DFT results

TiTeSe4 (Cmc21); optB86b-vdW; theoretical band-gap energy: 0.06 eV
sulvanite Cu3NbSe4; DD-r2SCANH with spin-orbit coupling; theoretical band-gap energy: 2.37 eV; vs measured: band gap 2.14 eV (powder, optical absorption)